According to DFT (r2SCAN), La6UO12 (R-3) has an average volume per atom of 16.7 Å^3/atom. As measured, it has a volume of 16.62 Å³/atom (diffraction). At the r2SCAN+rVV10 level, NO3I (P2_12_12_1) shows an average volume per atom of 18.4 Å^3/atom. At the r2SCAN+D4 level, PNH3Cl3 (Cm) shows an average volume per atom of 17.6 Å^3/atom. According to DFT (PBE), CoTiH6 (F-43m) has an average volume per atom of 6.6 Å^3/atom. According to DFT (r2SCAN), CsCuCl3 (cesium copper trichloride) (Pbcn) has an average volume per atom of 28.0 Å^3/atom. In experiments on CsCuCl3 (P6122), the volume is 26.94 Å³/atom (diffraction). At the DFT (r2SCAN) level, BaAl2O4 (Ama2) shows an average volume per atom of 14.8 Å^3/atom. When BaAl2O4 (P6322) is measured, the volume is 14.88 Å³/atom (diffraction). At the r2SCAN+rVV10 level, Ge3O4F4 (P2/m) shows an average volume per atom of 10.3 Å^3/atom. According to DFT (LDA), BaZrO3 (barium zirconate) (R-3c) has an average volume per atom of 14.2 Å^3/atom. Experimentally, BaZrO3 (Pm-3m) has a volume of 14.73 Å³/atom (diffraction). According to DFT (r2SCAN), BiTlCs2I6 (Fm-3m) has an average volume per atom of 51.5 Å^3/atom. At the r2SCAN+U level, Mo7O43P12 (Pm) shows an average volume per atom of 13.8 Å^3/atom. At the DFT (r2SCAN) level, NiCoFeMn (F-43m) shows an average volume per atom of 11.9 Å^3/atom. At the DFT (r2SCAN) level, ZrLa2CaO6 (P2_1/c) shows an average volume per atom of 14.6 Å^3/atom. At the DFT (r2SCAN) level, Hf2CoAs (P21/m) shows an average volume per atom of 17.0 Å^3/atom. According to DFT (r2SCAN), MnSr2Li3N4 (C2/c) has an average volume per atom of 12.3 Å^3/atom. According to DFT (PBE), ZnMgS2 (Pna2_1) has an average volume per atom of 21.6 Å^3/atom. According to DFT (r2SCAN), Cs2UO4 (cesium uranate) (I4/mmm) has an average volume per atom of 20.7 Å^3/atom. According to DFT (r2SCAN), CaUF6 (Pmma) has an average volume per atom of 12.4 Å^3/atom. According to r2SCAN+U, Co3NiGeO8 (R3m) has an average volume per atom of 9.8 Å^3/atom. According to r2SCAN+rVV10, SnPbTl2S4 (Cc) has an average volume per atom of 26.9 Å^3/atom. According to DFT (r2SCAN), Pa2Ir2Sn (P4/mbm) has an average volume per atom of 21.4 Å^3/atom. According to DFT (r2SCAN), TlCdPd2 (P4/mmm) has an average volume per atom of 17.8 Å^3/atom. According to DFT (r2SCAN), Sn4Li11 (Pm-3m) has an average volume per atom of 18.9 Å^3/atom. According to DFT (PBE), LaTiO2N (lanthanum titanium oxynitride) (P2_12_12_1) has an average volume per atom of 12.6 Å^3/atom. According to DFT (r2SCAN), OsLiO4 (C2/m) has an average volume per atom of 10.8 Å^3/atom. At the hybrid DFT (HSE06) level, Cs2NaInF6 (Fm-3m) shows an average volume per atom of 18.1 Å^3/atom. As measured, Cs2NaInF6 (Fm-3m) has a volume of 17.65 Å³/atom (diffraction). According to DFT (r2SCAN), LuIrGa2 (Cmcm) has an average volume per atom of 17.5 Å^3/atom. According to r2SCAN+rVV10, ThPO4Cl (Pbcm) has an average volume per atom of 17.5 Å^3/atom. At the r2SCAN+rVV10 level, TiGeSe3 (P-1) shows an average volume per atom of 23.0 Å^3/atom. At the r2SCAN+U level, KTi2F7 (Fmmm) shows an average volume per atom of 11.8 Å^3/atom. At the DFT (r2SCAN) level, MnK2Te2 (Ibam) shows an average volume per atom of 36.4 Å^3/atom. As measured, it has a volume of 36.25 Å³/atom (diffraction). At the r2SCAN+U+rVV10 level, Mg3NiO4 (P4/mmm) shows an average volume per atom of 9.2 Å^3/atom. According to r2SCAN+rVV10, LuOF (lutetium oxyfluoride) (P4/nmm) has an average volume per atom of 12.5 Å^3/atom.